First-principles data

cubic ZnS / DFT (PBEsol) / G_VRH 34.54 GPa / E_VRH 90.63 GPa / single-crystal elastic constant C11 108.2 GPa / single-crystal elastic constant C12 66.44 GPa / single-crystal elastic constant C44 48.39 GPa; vs expt.: shear modulus 33 GPa (cubic, polycrystal, 293 K, isotropic average from single-crystal data), Young's modulus 74.5 GPa (zinc blende), C11 102 GPa (sphalerite, single crystal, 298 K), C12 65.34 GPa (cubic, single crystal, 298 K), C44 46.1 GPa (cubic, 293 K)
Li2PtCd [F-43m] / PET-OMAD-S (machine-learned potential) / G_VRH 12.40 GPa / E_VRH 35.22 GPa / single-crystal elastic constant C11 75.64 GPa / single-crystal elastic constant C12 73.12 GPa / single-crystal elastic constant C44 35.48 GPa / Poisson's ratio (Voigt–Reuss–Hill average) 0.421
Ba4Zr3SnO12 [No. 123] / MACE-MPA-0 (machine-learned potential) / G_VRH 83.85 GPa / E_VRH 210.6 GPa / single-crystal elastic constant C11 270.1 GPa / single-crystal elastic constant C12 79.15 GPa / single-crystal elastic constant C13 80.17 GPa / single-crystal elastic constant C33 272.8 GPa
Ti2ZrMoSi4 [No. 6] / MACE-MPA-0 (machine-learned potential) / G_VRH 87.93 GPa / E_VRH 222.1 GPa
zinc blende InSb / DFT (r2SCAN) / G_VRH 22.57 GPa / E_VRH 57.73 GPa / single-crystal elastic constant C11 63.63 GPa / single-crystal elastic constant C12 33.47 GPa / single-crystal elastic constant C44 29.58 GPa / Poisson's ratio (Voigt–Reuss–Hill average) 0.279; vs expt.: shear modulus 22.1 GPa (isotropic average of measured elastic constants), Young's modulus 61.9 GPa (zincblende, isotropic polycrystal average), C11 66.52 GPa, C12 36.7 GPa (ZnS type, single crystal, adiabatic), C44 30.18 GPa (zincblende, single crystal, 298 K), Poisson's ratio 0.298 (isotropic average of measured elastic constants)
CoNiGeSi [No. 25] / PET-OMat-S (machine-learned potential) (remark: doubtful: it relaxed to a cell whose proportions differ from the given one's by over 8%) / G_VRH 46.36 GPa / E_VRH 127.1 GPa / Poisson's ratio (Voigt–Reuss–Hill average) 0.371 / longitudinal sound velocity v_l (polycrystalline) 5.536 km/s / speed of sound (shear waves, polycrystal) 2.506 km/s / Debye characteristic temperature from elastic data 364.7 K
rutile-type CoF2 / PET-OMat-S (machine-learned potential) / G_VRH 36.34 GPa / E_VRH 96.89 GPa / Poisson's ratio (Voigt–Reuss–Hill average) 0.333 / longitudinal sound velocity v_l (polycrystalline) 5.724 km/s / speed of sound (shear waves, polycrystal) 2.865 km/s / Debye characteristic temperature from elastic data 416.6 K; vs expt.: shear modulus 39.22 GPa (rutile, 298 K, Hill average from single-crystal elastic constants, resonance), Poisson's ratio 0.347 (rutile, 298 K, Hill average from single-crystal elastic constants, ultrasonic pulse), longitudinal speed of sound 5.438 km/s (rutile, 298 K, isotropic Hill average from single-crystal elastic constants, resonance), transverse speed of sound 2.866 km/s (rutile, 298 K, isotropic Hill average from single-crystal elastic constants, ultrasonic pulse), Debye temperature 428.1 K (rutile, 298 K, from elastic constants, from Hill average sound velocities at room temperature, resonance)
HfTi2TaO8 [No. 6] / MACE-MPA-0 (machine-learned potential) / G_VRH 79.05 GPa / E_VRH 205.9 GPa / Poisson's ratio (Voigt–Reuss–Hill average) 0.302 / longitudinal sound velocity v_l (polycrystalline) 6.343 km/s / speed of sound (shear waves, polycrystal) 3.379 km/s / Debye characteristic temperature from elastic data 495.7 K
ZnIn6SiN8 [No. 6] / MACE-MPA-0+D3(BJ) (machine-learned potential) / G_VRH 47.75 GPa / E_VRH 125.9 GPa / Poisson's ratio (Voigt–Reuss–Hill average) 0.319 / longitudinal sound velocity v_l (polycrystalline) 5.316 km/s / speed of sound (shear waves, polycrystal) 2.743 km/s / Debye characteristic temperature from elastic data 373.9 K
Mn2Fe2N [Cmmm] / PET-OMat-S (machine-learned potential) / G_VRH 73.99 GPa / E_VRH 195.0 GPa / Poisson's ratio (Voigt–Reuss–Hill average) 0.318 / longitudinal sound velocity v_l (polycrystalline) 6.052 km/s / speed of sound (shear waves, polycrystal) 3.127 km/s / Debye characteristic temperature from elastic data 478.4 K
Al2GaAs3 [I-4m2] / DFT (PBEsol) / G_VRH 40.49 GPa / E_VRH 102.1 GPa / Poisson's ratio (Voigt–Reuss–Hill average) 0.261 / Vickers hardness (empirical model) 6.114 GPa / longitudinal sound velocity v_l (polycrystalline) 5.449 km/s
Ti2Ta3NbN6 [P-6m2] / SevenNet-l3i5 (machine-learned potential) / G_VRH 124.4 GPa / E_VRH 325.9 GPa / single-crystal elastic constant C11 522.6 GPa / single-crystal elastic constant C12 240.9 GPa / single-crystal elastic constant C13 162.6 GPa / single-crystal elastic constant C33 421.2 GPa